Calculated properties

r2SCAN+rVV10 gives SrSnGeSe3S (P21/m) a mean atomic volume of 27 A^3/atom. r2SCAN+rVV10 predicts that orthorhombic BiSCl (bismuth sulfochloride) (Pmmn) has a net magnetic moment μ of 0.0 μ_B/atom. Experiment gives ZrO2 (P21/c) a static permittivity of 25 (monoclinic). r2SCAN+rVV10 gives monoclinic zirconia a static relative permittivity of 20. Experimentally, Cu2SnS3 (Cc) has a volume of 20.11 Å³/atom (diffraction). r2SCAN+rVV10 predicts that monoclinic Cu2SnS3 (dicopper tin trisulfide) (Cc) has a mean atomic volume of 20 A^3/atom. HSE06+D3 predicts that trigonal lithium thorium arsenide Li2ThAs2 (P-3m1) (remark: without LO-TO splitting) has a top zone-centre optical mode of 398 1/cm. r2SCAN+rVV10 gives Tl2AgScCl6 (C2/m) a net magnetic moment μ of 0.0 μ_B/atom. r²SCAN gives hexagonal WSeS (tungsten sulfoselenide) (P-6m2) (remark: or more) an electron effective mass in the heaviest direction of 50 m_0. r²SCAN predicts that triclinic K3Si3B2O10Cl (P1) (gap: HSE06, wavelength: 589, thickness: 500) has a computed Kane parameter Ep for the transition across the lowest direct bandgap of 0.71 eV. r²SCAN gives tetragonal LaZnIn3 intermetallic (I4mm) a density ρ of 7.30 g/cm³, an energy relative to competing phases of 29 meV per atom and a N(EF) of 0.23 per eV per atom. r2SCAN+rVV10 gives CsPbBr3 (P63/mmc) a frequency of the lowest-lying optical mode of 8 1/cm and a highest phonon frequency of 154 1/cm. r²SCAN predicts that cubic WO (tungsten monoxide) (Pm-3m) (remark: the magnetic order is undecided) has a net magnetic moment μ of 0.0 μ_B/atom. Boltzmann equation in PET-MAD, on a structure that the potential relaxed and DFT didn't predicts that LaYS3 (Pnma) (temperature: 300) has a relative coherence contribution to the lattice thermal conductivity at 300 K (BTE, machine-learned potential) of 9 %, a MLIP-BTE ratio of four-phonon to total scattering for heat-conducting modes at T = 300 K of 4 % and a phonon mean free path at 50% cumulative lattice thermal conductivity at 300 K (BTE, machine-learning potential) of 22.3 nm.